We ran r2SCAN on RaCuBS3 in C2/m and found that its volume is 24 Å³ per atom.
As measured, Rb2MnCl6 (Fm-3m) has a volume of 26.45 Å³/atom (diffraction). When Rb$_{2}$MnCl$_{6}$ in Fm-3m is calculated with r2SCAN, the volume is 27 Å³ per atom.
We ran r2SCAN on RaMnFe$_{2}$O$_{6}$ in Cm and found that its density is 5.56 g/cm³, its energy above competing phases is 85 meV/atom and its cohesive energy is 5.15 eV/atom.
When SrCa$_{3}$Pb$_{2}$ in I-42d is calculated with r2SCAN, the net magnetic moment is 0.0 μB per atom.